Calculations on AlGa5P6 in P31m, #157 with HSE06@PBE yield a computed smallest direct gap of 2.291 eV.
Calculations on Zr3GeO8 in Pmmm with DFT (LDA) (remark: doubtful) yield a conduction-band effective mass of 0.97 m₀.
Calculations on PbSiCTe in R3m, #160 with hybrid DFT (HSE06) yield a computed E_g of 0.59 eV.
Calculations on Zn4MgS4Se in R3m, #160 (uniaxial strain ∥ [0001]: +1.5%) with MACE-MPA-0 (machine-learned potential) yield a volume per atom of 21.7 A^3/atom.
With PET-MAD-S 1.6 (machine-learned potential), we obtain for ZnCaRb2F6 in P4/mmm, #123 a bulk modulus K of 63 GPa.
With rigid-ion Morse (force field), we obtain for Ti2CaBaO6 in P4mm, #99 (remark: doubtful: it relaxed to a cell whose proportions differ from the given one's by over 8%) a volume per atom of 12.1 A^3/atom.
Calculations on Nb3Ta2ZrN6 in Cm, #8 (uniaxial strain ∥ [001]: -1.5%) with PET-MAD-S 1.6 (machine-learned potential) yield a strain energy of 3.466 meV/atom and a uniaxial stress (tension positive) of -6.854 GPa.
Calculations on SnPtS2Se2 in P2/m with optB88-vdW (remark: without LO-TO splitting) yield a highest Γ-point phonon frequency of 291 cm^-1.
Calculations on Ti3HfSi4 in P2_1/m, #11 (P21/m ordered phase, 30% dissimilar pairs) with DFT (r2SCAN) yield a formation enthalpy of -0.80 eV per atom.
Measurements on Co (Fm-3m) find a Debye temperature of 410 K (cubic). Measurements on Co (P63/mmc) find a longitudinal speed of sound of 5.73 km/s (polycrystal) and a transverse speed of sound of 3000 m/s. With SevenNet-0 (machine-learned potential), we obtain for Co (cobalt metal) in Fm-3m, #225 a polycrystalline longitudinal elastic wave velocity v_l of 4.698 km s⁻¹, a v_t (polycrystal) of 2.510 km s⁻¹ and an elastic-constant Debye temperature T_D of 376.2 K.
Calculations on GeSi3C4 in P3m1 (-1% biaxial strain in the (0001) plane) with DFT (LDA) yield a strain energy of 4.056 meV/atom and a mean biaxial stress (tension positive) of -6.165 GPa.
Calculations on PdRh2Fe in P4mm, #99 with WC yield a DOS near E_F (about ±0.2 eV) of 1.437 states/eV per atom, an average band velocity magnitude at E_F of 2.732 10⁵ m/s, a DOS spin polarization near E_F of -5.03 % and a highest spin magnetic moment among all atomic sites of 2.809 μB.
Calculations on Zr3N2O3 in Cmc21 (+2% biaxial strain in the (100) plane) with DFT (PBEsol) yield an a-axis lattice constant of 3.882 angstrom, a lattice constant b of 10.91 angstrom, a c-axis length of 10.94 angstrom, a calculated density of 5.011 g/cm3, a ⟨d_NN⟩ of 2.080 angstrom and a shortest O–neighbor distance in the first coordination shell of 2.066 angstrom.
With DFT (PBEsol), we obtain for SnGaAg in I4mm, #107 a formation enthalpy of 0.04 eV per atom.
In the lab, TaO2F (Pm-3m) at ambient pressure shows an optical gap of 4.1 eV (powder, diffuse reflectance). Calculations on TaO2F (tantalum dioxide fluoride) in P4_2/mmc, #131 (pressure: 1.5 GPa) with HSE06@PBE yield a computed smallest direct gap of 4.373 eV.
With SevenNet-l3i5 (machine-learned potential), we obtain for MnLi2N2 in P-3m1, #164 a volume per atom of 8.5 A^3/atom.
With SevenNet-0 (machine-learned potential), we obtain for BaCaNb2O6 in Amm2 (remark: without LO-TO splitting) a highest Γ-point phonon frequency of 622 cm^-1.
With PET-OMAD-S (machine-learned potential), we obtain for Sn7Ir5 in I4mm, #107 ((001)-plane biaxial strain: -1.5%) a volume per atom of 19.3 A^3/atom.
With DFT (PBE), we obtain for HfSiC2 in P3m1 a computed E_g of 0.77 eV.
Calculations on WZrTe4 in Pc, #7 with DFT (r2SCAN) yield a formation enthalpy of -0.22 eV per atom.
Calculations on ZnCdSSe in P3m1, #156 (pressure: 6 GPa) with MACE-MPA-0+D3(BJ) (machine-learned potential) (remark: without LO-TO splitting) yield a highest Γ-point phonon frequency of 315 cm^-1.
Experiment gives BiI (C2/m) a formation enthalpy of -13.33 kcal/mol, or -0.289 eV/atom (298 K). Calculations on β-BiI in C2/m with SCAN (remark: doubtful: it includes the strain energy of another functional's geometry) yield a formation enthalpy of -0.38 eV per atom.
With DFT (PBE), we obtain for ZnPdO2 in Pmna (-2% biaxial strain in the (010) plane) a volume per atom of 12.5 A^3/atom.
Calculations on Ge4SSeTe2 in Pm (+2.25% shear strain between [100] and [010]) with DFT (PBE) (remark: doubtful: the gap is so narrow that the bands may be inverted) yield a direction-averaged hole mass m_h (harmonic mean) of 0.193 m₀.
Calculations on GaSc2N3 in P-3m1, #164 (+2.4% (0001) biaxial strain, out-of-plane dimension fixed) with LAK yield a direction-averaged hole mass m_h (harmonic mean) of 0.673 m₀, a strain energy of 20.89 meV/atom and a mean biaxial stress (tension positive) of 12.20 GPa.
With GFN1-xTB (tight binding), we obtain for MgCdGa4O8 in F-43m (+2% biaxial strain in the (001) plane) a volume per atom of 11.7 A^3/atom.
With DFT (PBE), we obtain for Co2Zr in Fd-3m, #227 a DOS near E_F (about ±0.2 eV) of 1.240 states/eV per atom.
With DFT (PBEsol), we obtain for AlKSTe in Pmm2, #25 a volume per atom of 31.5 A^3/atom.
Experiment gives Ni2Ta (I4/mmm) at ambient pressure a volume of 13.23 Å³/atom (diffraction). With DFT (r2SCAN), we obtain for MoSi2-type Ni2Ta (pressure: 15 GPa) a volume per atom of 12.2 A^3/atom.
With rigid-ion Morse (force field), we obtain for NiCoO2 in R-3m, #166 (uniaxial strain ∥ [0001]: +1.5%) (remark: doubtful: it relaxed to a cell whose proportions differ from the given one's by over 8%) a volume per atom of 9.4 A^3/atom.
With DFT (r2SCAN), we obtain for AuRbSe in Cmcm, #63 (+4.5% (001) biaxial strain, out-of-plane dimension fixed) a computed smallest direct gap of 2.282 eV.
Calculations on AgLiCl2 in R-3m, #166 with GW (G0W0@PBEsol) yield a computed smallest direct gap of 4.850 eV.